DFT results

## CuTa<sub>2</sub>Hf [No. 123]
r²SCAN results
volume: 17.4 Å³/atom

## InAuCu<sub>2</sub> [No. 123]
GGA-PBEsol results
volume: 15.0 Å³/atom

## MgBeGe2As4 [I-4]
r²SCAN results
volume: 22.2 Å³/atom

## AuNb<sub>3</sub> [No. 123]
OFR2 results
volume: 17.5 Å³/atom
experiment: AuNb3 (Pm-3n): volume 17.73 Å³/atom (diffraction)